Within DFT-LDA, a neutral F interstitial in SbSeI [Pnma] (24-atom cell) is found to have a computed widest DOS gap near the Fermi level EF of 0.679 eV and a computed energy gap between occupied and unoccupied states of 0.000 eV. Experimentally, undoped SbSeI (Pnma) has a band gap of 1.7 eV (powder, diffuse reflectance).

Within PBEsol+D3(BJ), S replacing P (S(P)) in rhombohedral ordered AlP0.5As0.5 [R3m] (in-plane biaxial strain of +1.2%, (0001) orientation (pseudocubic {111}), 1-in-7 substitution) is found to have a computed widest DOS gap near the Fermi level EF of 1.344 eV and a computed energy gap between occupied and unoccupied states of 0.000 eV.

O substituting for P in wurtzite AlP [P63mc] (1 in 18) was studied in DFT (PBE), where its computed widest DOS gap near the Fermi level EF equals 0.945 eV and its computed energy gap between occupied and unoccupied states equals 0.000 eV. Experimentally, undoped AlP (F-43m) has a band gap of 2.42 eV (298 K).

rhombohedral Li2 O6 Te1 Zr1 [R3] was studied in DFT (PBEsol), where its computed widest DOS gap near the Fermi level EF equals 2.592 eV and its computed energy gap between occupied and unoccupied states equals 2.592 eV. Experiment gives it a band gap of 4.06 eV.